8H-SiC (P63mc)
functional: MACE-MPA-0+D3(BJ) (machine-learned potential)
cell volume per atom: 10.3 Å^3/atom
measured: volume = 10.34 Å³/atom (8-layer polytype, diffraction)

Hg3Cd2ZnS3Te3 (#8)
functional: PBE0
calculated minimum direct band gap: 0.804 eV